Computed values

Within PET-MAD-S 1.6 (machine-learned potential), rhombohedral La2Zn2Zr3 (R3m, No. 160) is found to have a c44 of 10.29 GPa, a Poisson's ratio from the Hill-averaged bulk and shear moduli of 0.356, a polycrystalline P-wave velocity of 3.452 km s⁻¹, a vt (polycrystal) of 1.632 km s⁻¹ and an elastic Debye temperature θD of 188.3 K. tetragonal AuCIrSr2 (P4/mmm, No. 123) was studied in MACE-MPA-0 (machine-learned potential), where its modulus of rigidity (Hill average) equals 26.74 GPa, its Hill Young's modulus EH equals 70.12 GPa, its c11 equals 98.60 GPa, its c12 equals 23.07 GPa, its c13 equals 20.35 GPa and its c33 equals 289.3 GPa. Within PET-MAD-S 1.6 (machine-learned potential), hexagonal N5Nb4Ta (P-6m2, No. 187) is found to have a lowest zone-center optical phonon frequency (negative if imaginary) of 95.73 cm-1. Within M11, B1 PbSe (+3% shear strain between [110] and [001]) is found to have a theoretical bandgap of 4.59 eV. Experimentally, unstrained PbSe (Fm-3m) has a band gap of 0.27 eV (powder, diffuse reflectance). Sr4NiPtCu2P4 (Imm2) (-1% biaxial strain in the (001) plane) was studied in r²SCAN, where its longest P–X distance (X = first-shell neighbor) equals 2.450 angstrom and its lattice strain Δd/d0 of the (001) planes equals 0.637 %. orthorhombic Ge3O8Si (Immm, No. 71) (on the lattice of Sn3SiO8) was studied in HSE06, where its theoretical Eg^dir equals 1.579 eV. orthorhombic BiOsSb (Pmn21, No. 31) was studied in PET-OMat-S+D3(BJ) (machine-learned potential), where its modulus of rigidity (Hill average) equals 66.22 GPa, its Hill Young's modulus EH equals 168.9 GPa, its Poisson's ratio from the Hill-averaged bulk and shear moduli equals 0.275, its polycrystalline P-wave velocity equals 4.104 km s⁻¹, its vt (polycrystal) equals 2.285 km s⁻¹ and its elastic Debye temperature θD equals 267.4 K. Within PBEsol, hexagonal La2O3 (P-3m1) (+2.4% biaxial strain in the (10-10) plane) (remark: without LO-TO splitting) is found to have a top zone-centre optical mode of 434 cm-1. In the lab, unstrained La2O3 (P-3m1) shows a highest zone-centre phonon of 408 cm⁻¹ (single crystal, Raman spectroscopy). Within LDA, Mg2Zn2S3Se (Cmm2) is found to have a mean atomic volume of 20.9 Å3/atom. K2H2S (C2/c) was studied in PBEsol+SOC (remark: doubtful), where its harmonic average of the effective mass of holes over crystal directions equals 3.173 m0. Within SevenNet-0+D3(BJ) (machine-learned potential), orthorhombic Ag2Br3Cs (Immm, No. 71) is found to have a lowest zone-center optical phonon frequency (negative if imaginary) of 27.22 cm-1. monoclinic Ag4AsBa2Ca2P3 (Cm, No. 8) was studied in r²SCAN, where its E_form equals -0.88 eV per atom. baddeleyite-type HfO2 was studied in TASK, where its theoretical bandgap equals 5.48 eV. In the lab, it shows a band gap of 5.7 eV (monoclinic). tetragonal CNO2Sc4 (I4/mmm, No. 139) was studied in MACE-MPA-0 (machine-learned potential), where its lowest zone-center optical phonon frequency (negative if imaginary) equals 214.2 cm-1. orthorhombic O3SrZn2 (Immm, No. 71) was studied in MACE-MPA-0 (machine-learned potential), where its K0 equals 119 GPa. monoclinic AlInN4Sc2 (Pm, No. 6) (+1.5% biaxial strain in the (010) plane, other dimensions held) was studied in HSE06, where its theoretical bandgap equals 2.79 eV.